First-principles data

Within SCAN, face-centered cubic elemental ruthenium is found to have a volume of 13.2 Å³ per atom. In experiments on Ru (P63/mmc), the volume is 13.55 Å³/atom (diffraction).
Within PET-OMAD-S (machine-learned potential), rock-salt calcium monotelluride [#225] is found to have a volume of 31.1 Å³ per atom. Experiment gives CaTe (Fm-3m) a volume of 31.93 Å³/atom (diffraction).
half-Heusler ScPdSb [#216] (at a pressure of 6 GPa) was studied in PET-OMAD-S (machine-learned potential), where its volume equals 19.7 Å³ per atom.
hcp hafnium metal ((0001)-plane biaxial strain: +1%) was studied in GGA-PBE, where its volume equals 22.9 Å³ per atom. As measured, unstrained Hf (P63/mmc) has a volume of 22.35 Å³/atom (diffraction).
SiSn [#44] was studied in PET-MAD-S 1.6 (machine-learned potential), where its volume equals 28.6 Å³ per atom.
Within GGA-PBEsol, InBPSb [#160] ((0001)-plane biaxial strain: +3%) is found to have a volume of 22.5 Å³ per atom.
rock-salt ScAs [Fm-3m] was studied in GGA-PBE, where its volume equals 20.6 Å³ per atom. When it is measured, the volume is 20.39 Å³/atom (diffraction).
Within LDA, InBN2 [P-4m2] is found to have a volume of 9.7 Å³ per atom.
Within PET-OMAD-S (machine-learned potential), Ga2AlN3 [P3m1] (+1% biaxial strain in the (0001) plane) is found to have a volume of 11.3 Å³ per atom.
half-Heusler MgNiSb [#216] was studied in LDA, where its volume equals 17.6 Å³ per atom.
Within GFN1-xTB (tight binding), titanium(II) selenide [#187] is found to have a volume of 18.3 Å³ per atom. As measured, TiSe (P63/mmc) has a volume of 17.06 Å³/atom (diffraction).
Within r²SCAN, IrRhCu6 [P-6m2] is found to have a volume of 12.2 Å³ per atom.
Within GGA-PBEsol, TiWCuNi [F-43m] is found to have a volume of 13.4 Å³ per atom.
wurtzite InN [P63mc] (at 1.5 GPa) was studied in GGA-PBEsol, where its volume equals 15.3 Å³ per atom. In the lab, InN (P63mc) at ambient pressure shows a volume of 15.39 Å³/atom (diffraction).
B1 cadmium monoxide (+0.8% strain applied along the [111] axis) was studied in PET-MAD-S 1.6 (machine-learned potential), where its volume equals 13.0 Å³ per atom. Experimentally, unstrained CdO (Fm-3m) has a volume of 12.95 Å³/atom (diffraction).
bcc columbium (at a pressure of 20 GPa) was studied in LDA, where its volume equals 15.9 Å³ per atom. As measured, Nb (Im-3m) at ambient pressure has a volume of 18.07 Å³/atom (diffraction).